Simulation summary

| compound | symmetry | theory | bulk modulus [GPa] | measured |
|---|---|---|---|---|
| Y2SrPO2N3 | Fmm2, #42 | r2SCAN | 157 | - |
| Ga2BeSe4 | I-4, #82 | r²SCAN+rVV10 | 54 | - |
| CuSO4 | Pnma | r²SCAN+U+rVV10 | 80 | - |
| Zn3Ni7 | Cmmm, #65 | r2SCAN | 187 | - |
| IrLi2 | P63/mmc, #194 | r2SCAN | 76 | - |
| Zn2Ir4NiMg | Pmm2, #25 | r2SCAN | 224 | - |
| Cu2Nb8O21 | C2/m | r2SCAN | 225 | - |
| ordered Mg0.2Zn0.8Co2Si | P4/mmm, #123 | r2SCAN | 184 | - |
| B2TeO6 | P21/c | r²SCAN+D4 | 60 | - |
| IrTaB3 | Cmcm, #63 | r2SCAN | 329 | - |
| Ta2RbN3 | P-3m1, #164 | r2SCAN | 170 | - |
| Sn2KSb2 | C2/m, #12 | r²SCAN+rVV10 | 31 | - |
| BFO | Pcca, #54 | r²SCAN+U | 80 | BiFeO3 (R3c): bulk modulus 100 GPa (powder, synchrotron XRD in a diamond anvil cell at room temperature) |
| Ba5BeB2N6 | I4/mmm | r²SCAN+rVV10 | 74 | - |
| nickel metavanadate | C2/m, #12 | r²SCAN+U | 36 | - |
| CrB-type YSi | Cmcm | r²SCAN+rVV10 | 95 | - |